compound; symmetry; system; method; remark; result; observed
LiGaS2 (lithium thiogallate); I-42d; -; r²SCAN+rVV10; -; volume 19.7 Å³ per atom; LiGaS2 (Pna21): volume = 20.01 Å³/atom (diffraction)
SbSiTe3; R-3; -; r2SCAN; -; energy of the cheapest swap of two unlike atoms 1.19 eV; -
Ag4SnSe4; Cmcm; -; r²SCAN+rVV10; -; magnetic moment 0.00 μB per atom; -
(100) YAlN2 surface; Pna2_1; -; G0W0@r²SCAN, with the vacuum from r²SCAN; -; "electron affinity by G0W0 at the most stable face 0.65 eV; ionisation energy by G0W0 at the most stable face 4.53 eV"; -
PbGe7O16; Immm; -; G0W0 with spin-orbit coupling; -; calculated band gap 3.41 eV; -
Eu5Zr3S12; P-62m; face: (0 0 1); a learned potential, on slabs that it relaxed and DFT didn't; -; "mean surface energy of the equilibrium shape, from slabs that a learned potential relaxed and DFT didn't 0.68 J/m²; share of the equilibrium shape on its main form of face, from slabs that a learned potential relaxed and DFT didn't 51 %; flatness of the equilibrium shape, from slabs that a learned potential relaxed and DFT didn't 1; elongation of the equilibrium shape, from slabs that a learned potential relaxed and DFT didn't 1.17; sphericity of the equilibrium shape, from slabs that a learned potential relaxed and DFT didn't 0.94; share of the equilibrium shape on {001}, from slabs that a learned potential relaxed and DFT didn't 0.00 %"; -
Cd(C6H4N5)2·2H2O; P2_1/c; -; r²SCAN+rVV10; -; volume 9.5 Å³ per atom; volume = 9.88 Å³/atom (296 K, diffraction)
(001) ScNbSb surface; I4/mmm; -; r2SCAN; -; surface energy 0.82 J/m²; -
TbNi2Si2; I4/mmm; -; r2SCAN; 4f moments left out; magnetic moment 0.00 μB per atom; -
InSbS2; R-3m; -; r²SCAN+rVV10; -; calculated band gap 0.00 eV; -
BaV8O21; P-1; -; HSE06; -; volume 13.3 Å³ per atom; -
(010) SrCaSn surface; Pnma; atoms: as cut, against: InP; band alignment in G0W0 (on r²SCAN's bands); -; "ionisation energy by G0W0 3.98 eV; electron affinity by G0W0 3.22 eV; barrier for electrons from InP by G0W0 1.32 eV; barrier for holes from InP by G0W0 -2.01 eV; limiting barrier from InP by G0W0 -2.01 eV"; -
V8Tc; R-3; -; r2SCAN; the magnetic order is undecided; "largest atomic moment 0.47 μB; magnetisation 0.13 T; size of the spin polarisation at Fermi level 11 %"; -
AgCuCdSiTe4; I-4; -; HSE06; -; calculated least direct gap 1.12 eV; -
ThCr2Si2-type LaCo2Si2; I4/mmm; -; r2SCAN; -; volume 16.2 Å³ per atom; volume = 16.27 Å³/atom (diffraction)
Ba2ZnTeO6; Fm-3m; -; HSE06; -; calculated least direct gap 2.71 eV; -